DFT results

| formula | space group | theory | result | experiment |
|---|---|---|---|---|
| vulcanite CuTe | - | optB86b-vdW | cell volume per atom 22.6 Å^3/atom | volume 22.45 Å³/atom (diffraction) |
| kyawthuite (BiSbO4) | C2/c | revPBE+D3 | calculated band gap 2.78 eV | - |
| Heusler GaMnRu₂ | Fm3̄m | r²SCAN | lattice constant a 5.958 Å | a = 5.992 Å (L21, 298 K) |
| Hg₂Pt | P4/mmm | r²SCAN+D3 | speed of sound for longitudinal waves 3.14 km s⁻¹; shear sound velocity 1.43 km s⁻¹; Debye temperature TD 168 K | Debye temperature 167 K (tetragonal, from recoil-free fraction, two-phase HgPt + Hg2Pt sample, 199Hg Mössbauer spectroscopy) |
| tetragonal CsPb2Br5 | I4/mcm | r²SCAN | energy of cohesion 2.96 eV/atom | - |
| tetragonal TlS | I4/mcm | MS2 | lattice constant a 7.815 Å; lattice parameter c 6.847 Å | a = 7.79, c = 6.79 Å (powder X-ray diffraction at room temperature) |
| A15 V3Ge | Pm-3n | HSEsol | spin moment of vanadium 1.29 μ_B | - |
| ScNdO₃ | Pnma | r²SCAN0 | shear modulus of a randomly oriented polycrystal 94.4 GPa; Young's modulus (isotropic average) 242 GPa; aggregate Poisson's ratio 0.280; C11 304 GPa; C12 121 GPa; C13 136 GPa | - |